crystal, symmetry, case, functional, remark, theoretical Eg [eV], experimental value
La6ThO10(O2), C2/m, -, HSE06, -, 5.30, -
beryllium silicate, "I-42d, No. 122", -, DD-r2SCANH, -, 10.23, "Be2SiO4 (R-3): band gap = 8.5 eV (single crystal, 300 K, estimate from VUV reflection and luminescence excitation spectra)"
CsLaCu2Sb2, P-3m1, -, r²SCAN, -, 0.00, -
Na2PtC2, P-3m1, -, HSE06, -, 0.91, -
hafnium oxysulfide, "P213, No. 198", -, HSE06, -, 3.99, -
TlSrOBr, P21/m, -, r2SCAN+rVV10, -, 2.21, -
TlScF4, "C2/c, No. 15", -, DD-r2SCANH with spin-orbit coupling, -, 6.72, -
SrPrAl4, "F-43m, No. 216", -, BEEF-vdW, 4f levels left out, 0.00, -
CuBS2, "Pna21, No. 33", -, HSE06, -, 3.31, "CuBS2 (I-42d): band gap = 3.61 eV (powder, UV-Vis diffuse reflectance)"
MgIn2O2Cl4, "C2/m, No. 12", start: r²SCAN, GW (G0W0 from r2SCAN), -, 5.56, -
RbTl3O2F4, "Pmc21, No. 26", -, HSE06, -, 2.28, -
Tl2BeSe2, "Ibam, No. 72", -, HSE06+D3, -, 1.31, -
Ba2CeO4, "Pbam, No. 55", -, HSE06, -, 4.10, -
MgHg2CdS4, "P-4m2, No. 115", -, HSE06, -, 1.12, -
Li2TiMoO6, "Pnn2, No. 34", -, r2SCAN+rVV10, -, 2.22, -
cadmium thiogallate (CdGa2S4), -, -, HSE06, -, 3.37, "band gap = 3.44 eV (single crystal, photoelectric measurements)"